Calculated properties

At the DFT-r2SCAN level, CoAs₂O₆ [P3̄1m] shows a computed band gap of 1.7 eV.

At the HSE03 level, Mo [Im-3m] shows a computed band gap of 0.0 eV. As measured, Mo (Im-3m) has a band gap of 0 eV (a metal, no gap).